RbPtF6 (space group R-3), on the lattice of KPtF6 by OFR2 -> DOS near EF (about ±0.2 eV) 1.246 states/eV per atom
Ga2AlP2As (space group Cm, monoclinic), +1.6% uniaxial strain along [100], other dimensions held by GFN1-xTB (tight binding) -> strain energy 2.110 meV/atom, longitudinal stress in uniaxial tension (+) or compression (−) 1.856 GPa
GeO (space group P21/m) by AFQMC -> E_coh per atom 4.450 eV atom⁻¹
RuGe (space group Pm-3m, cubic) by PBEsol (remark: doubtful: differences from other cells or methods may come from unequal k-meshes, smearings or other settings) -> mean linear thermal expansivity at room temperature 9.025 ppm/K, heat-capacity-weighted average of the mode Grüneisen parameters at room temperature 2.273
Rb2Li2MgZnSe4 (space group C222, orthorhombic) by MACE-MPA-0 (machine-learned potential) -> VRH shear modulus G 13.79 GPa, modulus of elasticity (Hill average) 34.32 GPa, highest Γ-point phonon frequency of the simulation cell 371.4 1/cm, Poisson's ratio νH in the Hill approximation 0.244, vL (polycrystal) 3.317 km s⁻¹, transverse sound velocity vt of the polycrystalline aggregate 1.930 km s⁻¹
Ga2AlPSb2 (space group P3m1), -2% biaxial strain in the (10-10) plane by PET-OMat-S (machine-learned potential) -> volume 26.3 Å^3/atom
Co2Ga2Ge (space group P-3m1) by SevenNet-0 (machine-learned potential) -> softest optical mode frequency at q = 0 (negative if unstable) 101.0 1/cm
tungsten hemicarbide (space group I4/mcm, tetragonal) by MACE-MPA-0 (machine-learned potential) -> volume 11.9 Å^3/atom
Gd3RbK2S6 (space group C2/m, monoclinic) by r²SCAN (remark: without LO-TO splitting) -> top zone-centre optical mode 268 1/cm
Ag2CuAl (space group P4/mmm, tetragonal) by PET-MAD-S 1.6 (machine-learned potential) (remark: doubtful: it relaxed to a cell whose proportions differ from the given one's by over 8%) -> volume 15.1 Å^3/atom
cubic indium mononitride, -1.2% biaxial strain in the (001) plane by r²SCAN -> softest optical mode frequency at q = 0 (negative if unstable) 459.0 1/cm, average lattice thermal conductivity at room temperature 121.2 W m⁻¹ K⁻¹, basal-plane (⊥ c) lattice thermal conductivity at room temperature 117.9 W m⁻¹ K⁻¹, phonon thermal conductivity along the c-axis at room temperature 127.7 W m⁻¹ K⁻¹, average lattice thermal conductivity of the isotopically pure crystal at room temperature 122.7 W m⁻¹ K⁻¹; vs measured: unstrained InN (P63mc): thermal conductivity 120 W/(m K) (295 K), thermal conductivity 120 W/(m K)
SrMgAuGa (space group R3m, rhombohedral) by r²SCAN (remark: doubtful) -> Fermi velocity averaged over the Fermi surface 5.206 10⁵ m/s
ZrFePt2 (space group C2/m, monoclinic) by PBEsol -> total magnetic moment per atom 0.47 μB per atom
CsPS3 (space group Immm, orthorhombic) by HSE06 -> calculated band gap Eg 3.05 eV
trinickel silicide (space group Pm-3m, cubic) by PBEsol (remark: without LO-TO splitting) -> top zone-centre optical mode 338 1/cm
Hf3SSe4Te (space group P3m1, trigonal), -1% uniaxial strain along [11-20] by HSE06+D3(BJ) -> DOS near EF (about ±0.2 eV) 0.122 states/eV per atom, strain energy 0.918 meV/atom, longitudinal stress in uniaxial tension (+) or compression (−) -1.247 GPa